{"compound": "BaNiF4", "space_group": "Cmc21, #36", "system": "+1.5% uniaxial strain along [100], other dimensions held", "method": "DFT (PBEsol)", "calculated band gap [eV]": 0.72}
{"compound": "VN", "space_group": "F-43m", "method": "LAK", "D(E) averaged from about 0.2 eV below to about 0.2 eV above EF [states/eV per atom]": 1.051, "average Fermi velocity [10⁵ m/s]": 2.465, "total energy with respect to the NaCl-type structure [meV per atom]": 129.7}
{"compound": "AlGa3N4", "space_group": "P3m1, #156", "system": "-0.75% uniaxial strain along [11-20]", "method": "r2SCAN meta-GGA", "wavenumber of the lowest-lying optical phonon at the Brillouin zone centre (negative if imaginary) [cm^-1]": 110.4}
{"compound": "CdCl2-type NiCl2", "space_group": "R-3m", "system": "-3% biaxial strain in the (0001) plane", "method": "PBE+D3(BJ)", "V/N [A^3/atom]": 18.8, "observed": "unstrained NiCl2 (R-3m): volume = 20.31 Å³/atom (diffraction)"}
{"compound": "PdCoGaAl", "space_group": "P4mm, #99", "method": "DFT (PBEsol)", "ρ [g/cm3]": 8.507, "mean distance to the closest neighbouring atom [Å]": 2.506, "a-axis length [Å]": 2.881, "unit-cell parameter c [Å]": 6.165, "⟨dNN⟩ (Co site, 8-fold coordination) [Å]": 2.467}
{"compound": "KSb2", "space_group": "Fd-3m, #227", "method": "MACE-MPA-0 (machine-learned potential)", "shear modulus (VRH average) [GPa]": 12.22, "isotropic Young's modulus in the Voigt–Reuss–Hill (VRH) scheme [GPa]": 32.87, "stiffness matrix element C11 [GPa]": 49.78, "stiffness matrix element C12 [GPa]": 28.17, "stiffness matrix element C44 [GPa]": 13.26, "isotropic Poisson ratio (VRH)": 0.345}
{"compound": "SiSn", "space_group": "P63mc", "method": "PET-OMAD-S (machine-learned potential)", "shear modulus (VRH average) [GPa]": 29.28, "isotropic Young's modulus in the Voigt–Reuss–Hill (VRH) scheme [GPa]": 75.17, "relative total energy (Pmm2 phase taken as zero) [meV per atom]": 7.47, "isotropic Poisson ratio (VRH)": 0.284, "calculated Vickers hardness (empirical relation) [GPa]": 4.421, "polycrystalline longitudinal sound velocity [km s⁻¹]": 4.624}
{"compound": "Zn2PCl", "space_group": "P3m1, #156", "method": "SevenNet-l3i5+D3(BJ) (machine-learned potential)", "V/N [A^3/atom]": 22.5}